DFT results

crystal & space group & functional & result & experiment \\
\hline
theta-TaN & - & r²SCAN & average linear thermal expansion coefficient at 1000 K 5.6 ppm/°C; average linear thermal expansion coefficient at 1300 K 5.7 ppm/°C & - \\
Ti4C3N & Pm-3m, No. 221 & r²SCAN & average linear thermal expansion coefficient at 1000 K 8.7 ppm/°C; average linear thermal expansion coefficient at 1300 K 8.8 ppm/°C & - \\
scheelite-type BaWO4 & I41/a & r²SCAN & average linear thermal expansion coefficient at 100 K 8.1 ppm/°C; average linear thermal expansion coefficient at 200 K 10.6 ppm/°C; average linear thermal expansion coefficient at 300 K 11.5 ppm/°C; average linear thermal expansion coefficient at 400 K 11.9 ppm/°C; average linear thermal expansion coefficient at 500 K 12.1 ppm/°C; average linear thermal expansion coefficient at 700 K 12.4 ppm/°C & linear thermal expansion coefficient = 10.95 10⁻⁶/K (single crystal, in the basal plane, 303.15 to 1423.15 K, dilatometry) \\
Sc8Te & P-62m, No. 189 & r²SCAN & average linear thermal expansion coefficient at 1000 K 12.4 ppm/°C & - \\
Ti5Ge3O & P63/mcm & r²SCAN & average linear thermal expansion coefficient at 100 K 5.0 ppm/°C; average linear thermal expansion coefficient at 200 K 8.8 ppm/°C; average linear thermal expansion coefficient at 300 K 10.1 ppm/°C; average linear thermal expansion coefficient at 400 K 10.7 ppm/°C; average linear thermal expansion coefficient at 500 K 11.0 ppm/°C; average linear thermal expansion coefficient at 700 K 11.3 ppm/°C & - \\
Zn4Se3S & P-43m, No. 215 & r²SCAN & average linear thermal expansion coefficient at 1000 K 8.7 ppm/°C; average linear thermal expansion coefficient at 1300 K 8.7 ppm/°C & - \\
Ti3TaN4 & Pm-3m, No. 221 & r²SCAN & average linear thermal expansion coefficient at 100 K 3.3 ppm/°C; average linear thermal expansion coefficient at 200 K 6.0 ppm/°C; average linear thermal expansion coefficient at 300 K 7.5 ppm/°C; average linear thermal expansion coefficient at 400 K 8.3 ppm/°C; average linear thermal expansion coefficient at 500 K 8.7 ppm/°C; average linear thermal expansion coefficient at 700 K 9.2 ppm/°C & - \\
SrIn2O4 & Pnma, No. 62 & r²SCAN & average linear thermal expansion coefficient at 1000 K 10.9 ppm/°C; average linear thermal expansion coefficient at 1300 K 11.0 ppm/°C & - \\
Gd2ZrO5 & Cmcm, No. 63 & r²SCAN & average linear thermal expansion coefficient at 100 K 1.0 ppm/°C; average linear thermal expansion coefficient at 200 K 3.1 ppm/°C; average linear thermal expansion coefficient at 300 K 4.3 ppm/°C; average linear thermal expansion coefficient at 400 K 4.9 ppm/°C; average linear thermal expansion coefficient at 500 K 5.2 ppm/°C; average linear thermal expansion coefficient at 700 K 5.5 ppm/°C & - \\
TiRh3 & Pm-3m & r²SCAN & average linear thermal expansion coefficient at 100 K 5.6 ppm/°C; average linear thermal expansion coefficient at 200 K 8.2 ppm/°C; average linear thermal expansion coefficient at 300 K 8.9 ppm/°C; average linear thermal expansion coefficient at 400 K 9.2 ppm/°C; average linear thermal expansion coefficient at 500 K 9.3 ppm/°C; average linear thermal expansion coefficient at 700 K 9.5 ppm/°C & - \\
Cr2(CN2)3 & R-3c, No. 167 & r²SCAN & average linear thermal expansion coefficient at 200 K 3.4 ppm/°C; average linear thermal expansion coefficient at 300 K 4.7 ppm/°C; average linear thermal expansion coefficient at 400 K 5.3 ppm/°C; average linear thermal expansion coefficient at 500 K 5.7 ppm/°C; average linear thermal expansion coefficient at 700 K 6.1 ppm/°C; average linear thermal expansion coefficient at 1000 K 6.4 ppm/°C & - \\
HoNiC2 & Amm2, No. 38 & r²SCAN & average linear thermal expansion coefficient at 100 K 4.0 ppm/°C; average linear thermal expansion coefficient at 200 K 6.5 ppm/°C; average linear thermal expansion coefficient at 300 K 7.8 ppm/°C; average linear thermal expansion coefficient at 400 K 8.4 ppm/°C; average linear thermal expansion coefficient at 500 K 8.8 ppm/°C; average linear thermal expansion coefficient at 700 K 9.1 ppm/°C & - \\